AgCu₂Al in No. 156, constrained to the AgCu₂Sn lattice by PW91 => computed Eg 0.0 eV
titanium dioxide (TiO₂) in No. 227, +1.5% (001) biaxial strain by GFN1-xTB (tight binding) => mean atomic volume 21 Å^3/atom; vs expt.: unstrained TiO2 (P42/mnm): volume = 10.40 Å³/atom (diffraction)
Ti₇NiSi₈ in No. 8, -3% (001) biaxial strain by SevenNet-l3i5 (machine-learned potential) => E_strained − E_unstrained 16.75 meV per atom, mean in-plane normal stress in the tension-positive convention -6.130 GPa
YCo4B in P6/mmm by DFT (PBEsol) => ρ 7.796 g/cm³, avg. NN distance rNN 2.230 angstrom, a 4.935 angstrom, lattice parameter c 6.775 angstrom, average distance from the Co site to its first coordination shell 2.219 angstrom; vs expt.: a = 5.026 Å (CeCo4B type, 298 K)
bismuth scandate (BiScO₃) in No. 161 by MACE-MPA-0 (machine-learned potential) => mean atomic volume 14 Å^3/atom; vs expt.: BiScO3 (C2): volume = 13.73 Å³/atom (diffraction)
CsVAs2O8 in C2/m by DFT (r2SCAN) => computed lowest unoccupied minus highest occupied band energy on the Brillouin-zone sampling grid (can exceed the band gap, 0 if smaller than 0.1 eV) 1.20 eV
BaAu₅ in No. 191 by DFT (PBE) => mean atomic volume 23 Å^3/atom; vs expt.: volume = 21.23 Å³/atom (diffraction)
Cs2LiScCl6 in R-3m, +1.2% biaxial strain in the (10-10) plane by DFT (PBEsol) => strain along the (10-10) plane normal -0.747 %